DFT results

Compound	Symmetry	Case	measured	Theory	Remark	Result
tetragonal HfTiIn	P4/nmm	-	-	r²SCAN	-	ρ 8.839 g/cc; mean NN distance 2.888 angstrom; unit-cell edge length a 4.132 angstrom; c-axis length 7.509 angstrom; mean distance d_avg of the 9 nearest atoms from the Ti site 3.012 angstrom
WC-type hafnium monosulfide	P-6m2	-2.4% biaxial strain in the (11-20) plane	-	LDA (VWN)	-	DOS within ~0.2 eV of EF 0.072 states/eV per atom
rutile VO2	P42/mnm	+1.5% biaxial strain in the (110) plane	-	HSEsol	doubtful: the result may have an error that comes from the set-up or the analysis	lowest ω_opt(Γ) (< 0 if imaginary) -243.2 cm-1
hexagonal BaCdPb	P6_3/mmc	-	-	PBEsol+SOC	-	DOS within ~0.2 eV of EF 0.201 states/eV per atom
monoclinic BaCaLaNbO6	Cm	-	-	r²SCAN	-	⟨ε∞⟩ 4.425; static refractive index n(0) averaged over directions 2.103
monoclinic Na2Pt2P2S7O	Cm	-	-	PBEsol	doubtful	me* 0.45 m_0
monoclinic SO3 (sulfuric anhydride)	P2_1/c	+2.25% biaxial strain in the (001) plane	unstrained SO3 (P21/c): volume = 13.78 Å³/atom (diffraction)	r2SCAN+D3(BJ)	-	V/N 13.4 Å3/atom
trigonal Mo4STe7	P3m1	-	-	rVV10	without LO-TO splitting	highest-frequency Γ mode without LO–TO splitting 342 cm-1
AlB4N5	Imm2	at 3 GPa	-	OFR2	-	calculated band gap 3.37 eV
rhombohedral Na2HfWO6	R-3	-	-	PBEsol	doubtful	me* 0.51 m_0
Hf3S2SeTe3	R3	-	-	rev-vdW-DF2	-	lowest ω_opt(Γ) (< 0 if imaginary) 69.47 cm-1
trigonal Ta5W	P-3m1	at 16 GPa	-	rSCAN	-	calculated band gap 0.00 eV
trigonal In5GaAs3Sb3	P3m1	-	-	PBEsol	-	lowest ω_opt(Γ) (< 0 if imaginary) 23.53 cm-1; orientation-averaged phonon thermal conductivity at room temperature 6.015 W/(m K); lattice thermal conductivity κ⊥ (normal to c) at room temperature 6.444 W/(m K); mean phonon thermal conductivity κph at room temperature, excluding phonon-isotope scattering 6.032 W/(m K)
rhombohedral Ba2AuN	R-3m	-	-	PBEsol	without LO-TO splitting	highest-frequency Γ mode without LO–TO splitting 338 cm-1
CaAg3Si2	Cmmm	on the lattice of CaAg3Ga2	-	HSEsol+SOC	-	calculated band gap 0.00 eV
tetragonal Hf10ZnCd	I4/mmm	-	-	r²SCAN	-	heat of formation -0.01 eV atom⁻¹
tetragonal AgFeSb	P4/nmm	-	-	PBEsol	-	transverse sound velocity vt of the polycrystalline aggregate 1.790 km s⁻¹; Debye temperature ΘD from the average sound velocity 230.4 K
rutile niobium(IV) oxide	-	-	-	PBEsol	-	DOS within ~0.2 eV of EF 0.496 states/eV per atom
cubic Zr2MoPt	Fm-3m	-	-	LAK	-	V/N 19.1 Å3/atom
trigonal TiSi2C3	P3m1	+1% biaxial strain in the (10-10) plane, other dimensions held	-	PBEsol	-	strain-induced change in total energy 3.325 meV/atom; ⟨σ∥⟩ (tension positive) 4.769 GPa
tetragonal BaMgAsBr	P4/nmm	+2% biaxial strain in the (110) plane	-	HSE06	-	calculated band gap 1.85 eV
LaCo2Si2	Fmmm	-	-	LDA	-	DOS within ~0.4 eV of EF 0.799 states/eV per atom
orthorhombic Ti2ZnGa5	Cmmm	-	-	PBEsol	-	heat of formation -0.36 eV atom⁻¹
cubic Li2TiF6 (lithium hexafluorotitanate)	Fm-3m	-	-	r²SCAN	-	median optical transition energy 9.387 eV